1. rhombohedral Au<sub>3</sub>Be<sub>4</sub>Cd (R3, #146): WC near-Fermi-level density of states (DOS, window half-width ≈ 0.2 eV) 0.208 states/eV per atom
2. rhombohedral VTi<sub>6</sub>C<sub>2</sub>N<sub>5</sub> (R3m, #160): PET-OMat-S (machine-learned potential) bulk modulus B 265 GPa
3. trigonal Hf<sub>2</sub>SSe<sub>2</sub>Te (P3m1, #156): PBE (remark: doubtful) near-Fermi-level density of states (DOS, window half-width ≈ 0.2 eV) 0.163 states/eV per atom
4. trigonal SnVTe<sub>4</sub> (P-3m1, #164): PET-OMat-S (machine-learned potential) (remark: doubtful: it includes the strain energy of another functional's geometry) formation energy from the elements -0.14 eV atom⁻¹
5. MoNbS4 (P-6m2), +1.2% biaxial strain in the (0001) plane: PBE+D3(BJ) lowest Γ-point phonon frequency excluding acoustic modes (imaginary reported as negative) 28.40 1/cm
6. tetragonal Bi<sub>2</sub>PbMg (P4/mmm, #123): PET-OMat-S (machine-learned potential) V/N 29.7 Å³/atom
7. tetragonal InZnScC<sub>2</sub> (P-4m2, #115): TPSS V/N 15.5 Å³/atom
8. trigonal Au<sub>2</sub>Li (P-3m1, #164): PBEsol near-Fermi-level density of states (DOS, window half-width ≈ 0.2 eV) 0.253 states/eV per atom, ⟨v<sub>F</sub>⟩ 11.93 10⁵ m/s, arithmetic mean of the Voigt and Reuss shear moduli 28.61 GPa, polycrystalline Young's modulus (Hill) 78.93 GPa, single-crystal elastic constant C11 192.8 GPa, single-crystal elastic constant C12 128.6 GPa
9. orthorhombic In<sub>2</sub>Sr<sub>4</sub>PN (Amm2, #38): PBE V/N 30.5 Å³/atom
10. NaI (Pm-3m): GW (G0W0 from PBEsol) calculated band gap 4.07 eV [measured: NaI (rock salt, Fm-3m): band gap 5.9 eV (mostly low-temperature values)]
11. tetragonal Al<sub>5</sub>P<sub>2</sub>As<sub>3</sub> (I-4m2, #119): PBEsol lowest Γ-point phonon frequency excluding acoustic modes (imaginary reported as negative) 74.35 1/cm, direction-averaged optical dielectric constant 9.035, directionally averaged long-wavelength refractive index 3.006
12. trigonal Sn<sub>7</sub>Si (P3m1, #156), +1.5% (0001) biaxial strain: SevenNet-0 (machine-learned potential) V/N 34.7 Å³/atom
13. Zr4S5Se3 (Cm): SevenNet-0 (machine-learned potential) lowest Γ-point phonon frequency excluding acoustic modes (imaginary reported as negative) 49.68 1/cm
14. orthorhombic BaGe (barium monogermanide) (Cmcm, #63): PET-OMat-S (machine-learned potential) formation energy from the elements -0.61 eV atom⁻¹
15. CuPt-ordered AlGaAs<sub>2</sub>, [0001] axis strained uniaxially by -1.5%: PBEsol calculated smallest valence-to-conduction band gap at the same k-point 0.718 eV
16. monoclinic V<sub>3</sub>TiO<sub>8</sub> (P2/m, #10): LDA magnetic moment 0.25 μB/atom
17. cubic HgCd<sub>3</sub>Te<sub>4</sub> (P-43m, #215), (001) plane strained biaxially by +2%, remaining dimensions unchanged: Stillinger-Weber (force field) elastic strain energy 7.751 meV atom⁻¹, mean in-plane stress (negative in compression) 1.766 GPa
18. trigonal Al<sub>4</sub>Ga<sub>2</sub>N<sub>3</sub>Sb<sub>3</sub> (P3m1, #156), at 0.5 GPa: r²SCAN near-Fermi-level density of states (DOS, window half-width ≈ 0.4 eV) 0.265 states/eV per atom
19. TaNbS5 (I4mm), at 3 GPa: PBEsol near-Fermi-level density of states (DOS, window half-width ≈ 0.2 eV) 0.406 states/eV per atom
20. corundum-type indium(III) oxide (R-3c, #167), [0001] axis strained uniaxially by -1.5%: PBEsol elastic strain energy 1.427 meV atom⁻¹, uniaxial normal stress (compression negative) -2.234 GPa
21. monoclinic CuCrO<sub>2</sub> (cuprous chromite) (C2/m, #12), lattice fixed to that of PdCrO<sub>2</sub>: AM05 largest single-site spin moment (m<sub>max</sub>) 2.603 μB [measured: CuCrO2 (R-3m): ordered moment 2.8 μB (for Cr, give or take 0.2, the largest moment of an elliptical helix, at 5 K, by neutron diffraction, on a single crystal)]
22. orthorhombic Zn<sub>3</sub>Mg<sub>2</sub>O<sub>5</sub> (Imm2, #44), +3.6% (010) biaxial strain: PBEsol longest Zn–neighbour distance in the first coordination sphere 2.020 angstrom, out-of-plane strain normal to (010) -2.884 %
23. CuMg4P3 (P-6m2), at 1 GPa: r²SCAN calculated band gap 0.00 eV
24. CsCl-type ZrCu: r²SCAN ⟨v<sub>F</sub>⟩ 2.937 10⁵ m/s
25. tetragonal Zn<sub>5</sub>Se<sub>2</sub>Te<sub>3</sub> (I-4m2, #119), [001] axis strained uniaxially by +3%: Stillinger-Weber (force field) elastic strain energy 4.222 meV atom⁻¹, uniaxial normal stress (compression negative) 1.762 GPa
26. PbSi2CGe2 (P3m1): PW91 (remark: doubtful: it includes the strain energy of another functional's geometry) formation energy from the elements 0.29 eV atom⁻¹
27. orthorhombic Sn<sub>2</sub>PbSrO<sub>6</sub> (Pmn2<sub>1</sub>, #31): SevenNet-l3i5 (machine-learned potential) arithmetic mean of the Voigt and Reuss shear moduli 67.43 GPa, polycrystalline Young's modulus (Hill) 174.8 GPa, highest phonon frequency at q = 0 for the cell used in the calculation 668.3 1/cm, Poisson's ratio from the Hill-averaged bulk and shear moduli 0.296, polycrystalline longitudinal sound velocity 5.571 km s⁻¹, v<sub>t</sub> (polycrystal) 2.999 km s⁻¹
28. rhombohedral Ga<sub>2</sub>B<sub>2</sub>N<sub>3</sub>As (R3m, #160), at 1 GPa: LDA V/N 10.3 Å³/atom
29. monoclinic Ba<sub>2</sub>Ge<sub>2</sub>Se<sub>3</sub>Te<sub>3</sub> (Cm, #8): AM05 near-Fermi-level density of states (DOS, window half-width ≈ 0.2 eV) 0.347 states/eV per atom
30. LaBaAlTiO6 (F-43m): r²SCAN calculated density 6.283 g/cm³, mean nearest-neighbour distance 2.095 angstrom, lattice parameter a 7.789 angstrom, average Ba-site bond length (12 nearest neighbors) 2.754 angstrom
31. Mg2FeGaO5 (Ima2): PBE+U formation energy from the elements -2.38 eV atom⁻¹
32. HfTiN2O (Cm): MACE-MPA-0 (machine-learned potential) (remark: without LO-TO splitting) top zone-centre optical mode 723 1/cm